First-principles data

HgZnSSe (space group P3m1) / HSE06@PBE / calculated band gap 1.10 eV
Ag3Sb (space group Pmm2), -0.5% biaxial strain in the (001) plane / DFT (PBEsol) / cell length a 3.137 Å / lattice parameter b 4.660 Å / unit-cell parameter c 5.136 Å / mass density 9.851 g/cm³ / average nearest-neighbor distance 2.895 Å / shortest Sb nearest-neighbour distance 2.925 Å [experiment: Ag3Sb (Pmm2): a = 3.008, b = 4.828, c = 5.214 Å (on the paper's own axes); unstrained Ag3Sb (dyscrasite, Pmm2): density 9.74 g/cm³]
zincblende GeC (space group F-43m) / HSE03 / calculated band gap 2.20 eV
rocksalt ZnO / DFT (PBE) / mean electronic dielectric constant ε∞ 5.550 [experiment: ZnO (P63mc): electronic permittivity 3.7 (optical frequencies)]
HfNbTi2Si4 (space group Pmmm), -2% biaxial strain in the (001) plane / DFT (PBEsol) / density of states within about 0.2 eV of the Fermi energy 0.497 states/eV per atom / strain energy per atom 6.588 meV/atom / half-trace of the in-plane stress tensor (compression negative) -3.588 GPa
In2Sc3Al3N8 (space group Pm), on the lattice of In2Ga3Al3N8 / DFT (PBE) / conduction-band effective mass 0.35 mₑ
GeSi11 (space group Pmm2) / r2SCAN meta-GGA / atomic volume 20.4 Å^3/atom
hexagonal MoTe2 / rev-vdW-DF2 / bulk modulus 40 GPa [experiment: bulk modulus 39.41 GPa (powder, synchrotron X-ray diffraction in a diamond anvil cell)]
RuCoSi4 (space group R-3m) / MACE-MPA-0 (machine-learned potential) (remark: doubtful: it relaxed to a cell whose proportions differ from the given one's by over 8%) / ΔEf -0.36 eV atom⁻¹
VAl5 (space group R-3c) / r2SCAN meta-GGA / density of states within about 0.4 eV of the Fermi energy 0.352 states/eV per atom
β-Ga2O3 (space group C2/m) / DFT (PBEsol) / calculated direct gap Eg,dir 1.955 eV [experiment: smallest direct gap 4.9 eV (β, ARPES)]
Ag3Bi (space group Pm-3m) / DFT (PBEsol) / atomic volume 19.7 Å^3/atom
InAlPSb (space group R3m), +2% biaxial strain in the (0001) plane, other dimensions held / DFT-LDA (remark: doubtful) / strain energy per atom 8.414 meV/atom
MnOTe (space group Imm2), -1% biaxial strain in the (001) plane / MACE-MPA-0 (machine-learned potential) / atomic volume 24.0 Å^3/atom
Ge3SSe2 (space group P-3m1) / DFT (PBEsol) / min. optical phonon freq. at Γ (imag. as negative) -81.93 cm⁻¹
MgAu2PbSn2 (space group R3m) / LDA (VWN) / density of states within about 0.2 eV of the Fermi energy 0.419 states/eV per atom
Ge9Si (space group I-4m2), +1.2% biaxial strain in the (001) plane / Tersoff (force field) / atomic volume 22.7 Å^3/atom
AlMn (space group P4/mmm) / r2SCAN+rVV10 (remark: not the ground state; doubtful: it relaxed to a cell whose proportions differ from the given one's by over 8%) / density of states within about 0.4 eV of the Fermi energy 0.945 states/eV per atom / largest on-site spin moment 3.291 Bohr magnetons [experiment: AlMn (τ, P4/mmm): ordered moment 1.94 μB (for Mn)]
Mg2AsCl (space group R3m), +2.25% uniaxial strain along [0001], other dimensions held / TASK / calculated direct gap Eg,dir 1.977 eV
KBiO2 (space group P6_3/mmc) / DFT (PBE) / atomic volume 21.5 Å^3/atom [experiment: KBiO2 (C2/c): volume 18.92 Å³/atom (diffraction)]
Zr2MoWFe8 (space group P3m1) / PET-OMat-S (machine-learned potential) / min. optical phonon freq. at Γ (imag. as negative) 59.05 cm⁻¹
MoSSe (space group P-6m2) / HSE06 hybrid DFT / calculated band gap 1.08 eV [experiment: MoSSe (P3m1): optical gap 1.68 eV (film, 1 layer, photoluminescence)]
Ni3Zn (space group Pm-3m) / DFT (PBEsol) / elastic modulus C12 175.6 GPa / elastic modulus C44 121.5 GPa / largest on-site spin moment 0.453 Bohr magnetons / Poisson's ratio (Voigt–Reuss–Hill average) 0.332 / longitudinal acoustic velocity (polycrystalline average) 5.719 km/s / polycrystalline transverse sound velocity 2.866 km/s
Li2InSb (space group P4/mmm) / DFT (PBEsol) / cell length a 3.363 Å